{"formula": "Cs2NaAsBr6", "sg": "Fm-3m", "xc": "HSE06", "calculated min. direct gap [eV]": 3.44, "calculated band gap with SOC [eV]": 3.15}
{"formula": "barium zinc antimonide Ba2ZnSb2", "sg": "Ibam", "xc": "HSE06", "calculated min. direct gap [eV]": 1.02}
{"formula": "Ba2YInTe5", "sg": "Cmc21", "measured": "band gap = 1.36 eV (powder, diffuse reflectance)", "xc": "HSE06", "calculated min. direct gap [eV]": 1.47, "calculated band gap with SOC [eV]": 1.20, "ρ_calc [g/cc]": 5.58, "E_hull (compound itself excluded from the hull) [meV per atom]": 2}
{"formula": "Cd3Se2S", "sg": "Cc", "xc": "HSE06", "calculated min. direct gap [eV]": 1.65, "calculated band gap with SOC [eV]": 1.55}